Compound; Symmetry; Case; Theory; Energy of formation [eV per atom]; experiment
tetragonal Li₃MgPd₂Ge₂; P4̄m2; -; r²SCAN; -0.54; -
orthorhombic La₂YbPd₂; Cmmm; -; r²SCAN; -0.67; -
orthorhombic CsIn₂SnGe₃Te₂; Amm2; -; PBEsol; -0.23; -
hexagonal NaBaTl₇; P6̄m2; -; r²SCAN; -0.20; -
trigonal Rb₂Tl₂V₂O₇; P3̄m1; -; r²SCAN; -2.19; -
monoclinic Ba₂TiO₄; C2/m; -; r²SCAN; -3.27; Ba2TiO4 (monoclinic, P21/c): formation enthalpy -2233.4 kJ/mol (298 K)
rhombohedral CuIrTe₃; R3m; -; PBE; -0.12; -
MS2-LiB; P6₃/mmc; -; PBE; -0.18; -
cubic LiMgRhAs; F4̄3m; -; PBEsol; -0.40; -
rhombohedral Li₃YF₆; R3; without spin polarization; r²SCAN; -3.61; -
rhombohedral Ti₃Mo₃Ge₂; R32; -; r²SCAN+rVV10; -0.43; -
hexagonal LuCoP; P6̄m2; -; PBE; -1.03; -
triclinic TaNbO₂Cl₄; P1̄; -; r²SCAN+rVV10; -2.14; -
Gd2SbO4Br; P4/mmm; -; r²SCAN+rVV10; -2.52; -
cubic ScWTcOs; F4̄3m; -; r²SCAN; -0.33; -
hexagonal La2O2S; P-3m1; -; r²SCAN; -3.44; formation enthalpy -1724 kJ/mol, or -3.573 eV/atom (powder, average of compiled experimental values)